| Formula | Space group | System | measured | Functional | Remark | Result |
|---|---|---|---|---|---|---|
| trigonal ordered Sn0.25Si0.75 | P3m1, no. 156 | (11-20) facet, 4.1 Å layer with hydrogen surface passivation | - | DFT-HSE06 | - | computed Eg^dir 3.822 eV |
| trigonal Sn4Cu3Au | P-3m1, no. 164 | (10-10) facet, 11.0-Å-thick slab | - | DFT-PBE | - | surface energy γ 0.7 J/m^2 |
| GaHg | P213 | (001) surface, 5.7 Å film | - | PET-MAD-S 1.6 (machine-learned potential) | - | surface energy γ 0.2 J/m^2 |
| Pt | - | - | a = 3.931 Å (fcc, 293 K), density 21.4 g/cm³ (fcc, 293 K) | DFT-r2SCAN | - | unit-cell parameter a 3.940 Å; ρ 21.18 g cm⁻³; nearest-neighbor distance averaged over all atoms 2.786 Å; shortest interatomic distance d_min 2.786 Å |
| alpha-quartz GeO2 | P3121, no. 152 | - | a = 4.987, c = 5.652 Å (diffraction), density 4.228 g/cm³ (α-quartz type, 298 K) | DFT-PBE | - | unit-cell parameter a 5.086 Å; c-axis length 5.787 Å; ρ 4.021 g cm⁻³; nearest-neighbor distance averaged over all atoms 1.780 Å; shortest interatomic distance d_min 1.780 Å |
| AuCuIn | Cmcm | - | - | PBE+D3(BJ) | - | density of states N(E) averaged over approximately EF ± 0.2 eV 0.277 states/eV per atom |
| tetragonal ordered Sn0.25Si0.25Ge0.5 | P-4m2, no. 115 | - | - | DFT (LDA) | - | unit-cell parameter a 4.076 Å; c-axis length 5.784 Å |
| wurtzite BP | - | (10-10) facet, 5.5-Å-thick slab | - | DFT-r2SCAN | - | ionisation energy 5.6 eV |
| GaP | - | - | band gap 2.3 eV (p-type) | DFT-HSE06 | - | computed largest gap near EF 2.288 eV; computed ε(lowest unoccupied) − ε(highest occupied) 2.288 eV |
| orthorhombic AlGaInAs3 | Imm2, no. 44 | - | - | DFT-HSE06 | - | computed largest gap near EF 1.181 eV; computed ε(lowest unoccupied) − ε(highest occupied) 1.181 eV |
| PdAuSn8 | C222 | - | - | DFT-PBEsol | - | density of states N(E) averaged over approximately EF ± 0.2 eV 0.412 states/eV per atom |
| monoclinic ordered Hf0.5Zr0.5Se2 | C2/m, no. 12 | - | - | optB88-vdW | doubtful | electron effective mass 0.45 m_0 |